{"formula": "ZrIrSn", "sg": "#190", "xc": "r²SCAN", "heat of formation [eV per atom]": -0.83}
{"formula": "ThCo2GaGe", "sg": "#129", "xc": "r²SCAN", "heat of formation [eV per atom]": -0.46}
{"formula": "Ba2ScGaO5", "sg": "#74", "xc": "DFT-LDA", "heat of formation [eV per atom]": -3.11}
{"formula": "CaNH", "sg": "#129", "xc": "r²SCAN", "heat of formation [eV per atom]": -0.79}
{"formula": "KBaBe3P3", "sg": "P4/nmm", "xc": "r2SCAN+rVV10", "heat of formation [eV per atom]": -0.73}
{"formula": "MgAl2Te4", "sg": "#166", "xc": "vdW-DF3-opt2", "heat of formation [eV per atom]": -0.53}
{"formula": "Pt3B2", "sg": "#167", "xc": "r²SCAN", "heat of formation [eV per atom]": -0.25}
{"formula": "AgHg", "sg": "#51", "xc": "r²SCAN", "heat of formation [eV per atom]": 0.05}
{"formula": "ZrSe4I", "sg": "#36", "xc": "optB86b-vdW", "heat of formation [eV per atom]": -0.62}
{"formula": "Pd2Pt2Se", "sg": "#63", "xc": "r²SCAN", "heat of formation [eV per atom]": -0.11}
{"formula": "Gd2Ni2Al", "sg": "#71", "xc": "r²SCAN", "heat of formation [eV per atom]": -0.46}
{"formula": "La3Ac2Ni6Si6", "sg": "I4/mmm", "xc": "r2SCAN+rVV10", "heat of formation [eV per atom]": -0.70}
{"formula": "ThAl2Si", "sg": "#164", "xc": "r²SCAN", "heat of formation [eV per atom]": -0.40}
{"formula": "NdCoSi2", "sg": "#63", "xc": "r²SCAN", "heat of formation [eV per atom]": -0.71}
{"formula": "CaLaPtGe", "sg": "Amm2", "xc": "r²SCAN", "heat of formation [eV per atom]": -0.99}
{"formula": "KLi2As", "sg": "P63/mmc", "xc": "r²SCAN", "heat of formation [eV per atom]": -0.70}
{"formula": "Mo4Sn", "sg": "#129", "xc": "r²SCAN", "heat of formation [eV per atom]": 0.12}
{"formula": "cadmium thiogallate (CdGa2S4)", "xc": "r²SCAN", "heat of formation [eV per atom]": -0.85}
{"formula": "InAlSiSe4", "sg": "#23", "xc": "HSE", "heat of formation [eV per atom]": -0.70}
{"formula": "cubic Laves phase ZrCo2", "xc": "r²SCAN", "heat of formation [eV per atom]": -0.21, "expt.": "formation enthalpy -107 kJ/mol, or -0.371 eV/atom (298 K, direct synthesis calorimetry)"}
{"formula": "LaPt3B", "sg": "#99", "xc": "r²SCAN", "heat of formation [eV per atom]": -0.98}
{"formula": "Co4Zn", "sg": "#156", "xc": "r²SCAN", "heat of formation [eV per atom]": 0.03}
{"formula": "ReMn2Rh3", "sg": "#123", "xc": "r²SCAN", "heat of formation [eV per atom]": -0.34}
{"formula": "ZrPt2P2", "sg": "#164", "xc": "r²SCAN", "heat of formation [eV per atom]": -0.89}
{"formula": "In2Hf2Nb2N3", "sg": "#166", "xc": "r²SCAN", "heat of formation [eV per atom]": -1.15}
{"formula": "Ac2RuPtGe2", "sg": "Imm2", "xc": "r²SCAN", "heat of formation [eV per atom]": -0.86}
{"formula": "Ni2ZnGe", "sg": "#4", "xc": "GGA-PBE", "heat of formation [eV per atom]": -0.27}
{"formula": "BaAuSi", "sg": "#47", "xc": "r²SCAN", "heat of formation [eV per atom]": -0.65}
{"formula": "Mn2Ni3Sb2", "sg": "P-4m2", "xc": "r²SCAN", "heat of formation [eV per atom]": -0.26}
{"formula": "NaBiO2", "sg": "C2/c", "xc": "r2SCAN+rVV10", "heat of formation [eV per atom]": -1.52}
{"formula": "CsAuF6", "sg": "#216", "xc": "r²SCAN", "heat of formation [eV per atom]": -1.68}
{"formula": "Cs2MgF4", "sg": "#62", "xc": "r²SCAN", "heat of formation [eV per atom]": -3.28}